Simulation summary

Formula	Symmetry	experiment	Functional	Result
La2Ni2O5	P42/m	-	r2SCAN+U	me* (∥ ab) 3.0 mₑ; c-axis electron effective mass 2.0 mₑ
Bi₂AlAu₃	Pm	-	DFT-r2SCAN	Drude plasma energy ħΩ_p 6.42 eV; Fermi velocity vF (rms) 9.98 ×10⁵ m/s; ρ0λ product 12.6 ×10⁻¹⁶ Ω m²; smallest principal plasma frequency 5.20 eV; largest principal plasma frequency 7.07 eV; resistivity–mean free path product along the best axis 10.8 ×10⁻¹⁶ Ω m²
C₁₅H₁₀BrHgI₂N₃O	P2₁/m	-	r2SCAN+rVV10	average Bader volume of Br 37.9 Å3
BaYAuSeS2	Cmcm	-	r2SCAN+rVV10	average Bader charge of Ba 1.48 e; average Bader charge of Y 2.00 e; average Bader charge of Au -0.17 e; average Bader charge of Se -1.00 e; average Bader charge of S -1.15 e
CaGaSb	Cmcm	-	DFT-HSE06	calculated electronic band gap Eg with SOC included 0.00 eV
TiSrO₃	P2₁/m	TiSrO3 (Pm-3m): refractive index = 2.49 (average index, visible); TiSrO3 (cubic perovskite, Pm-3m): electronic permittivity = 5.1 (single crystal, ellipsometry); TiSrO3 (phase not stated): size of the birefringence = 0.0024 (single crystal, fully 18O-substituted, approximate low-temperature maximum, under 1.40 kV/cm along [110], rotating analyzer)	r2SCAN shifted to the HSE06 gap	long-wavelength refractive index 1.82; ε_inf 3.31; refractive index at a wavelength of 589 nm 1.85; long-wavelength Δn 0.117; optical anisotropy Δn (589 nm) 0.124; Abbe number Vd 36
2H-NiBaO₃	P6₃/mmc	-	r2SCAN+U	magnitude of e²qQ/h at the Ni site 5.84 MHz; position of the highest-frequency peak in the nickel NQR spectrum 2.92 MHz; principal EFG component Vzz at the O site -13.4 ×10²¹ V/m²; O quadrupolar asymmetry parameter ηQ 0.06; magnitude of e²qQ/h at the O site 8.30 MHz; position of the highest-frequency peak in the oxygen NQR spectrum 2.49 MHz
AgCrF4	Pmna	-	r2SCAN+U	Néel transition temperature 13 K; mean-field ordering temperature 25 K; Curie-Weiss temperature θCW -23 K; width of the magnon spectrum 4.6 meV; highest magnon speed 1.8 km/s; minimum magnon velocity v_min 0.27 km/s
GeS	Cmcm	-	r2SCAN+rVV10	Ge 4s orbital occupancy per atom 1.8; occupied Ge 4s band center relative to the valence band maximum -6.87 eV; Ge 4p orbital occupancy per atom 1.9; S 3p orbital occupancy per atom 4.5; occupied S 3p band center relative to the valence band maximum -3.56 eV
Bi₃PoCl₇	P3m1	-	r2SCAN+rVV10	average Bader charge of Bi 1.47 e; average Bader charge of Po -0.19 e; average Bader charge of Cl -0.60 e
KLiU2S4	Cmcm	-	r2SCAN shifted to the HSE06 gap	calculated absorption onset relative to the band gap 0.00 eV; photon energy hν at the 10 per micron onset of direct absorption 1.19 eV; direct optical absorption coefficient α at λ = 589 nm 18 per μm; maximum theoretical PV efficiency for a 0.5-micrometer-thick absorber (direct absorption only) 22.9 %
WGdRaKO₆	F4̄3m	-	DFT-HSE06	calculated lowest direct bandgap 3.87 eV; calculated electronic band gap Eg with SOC included 3.83 eV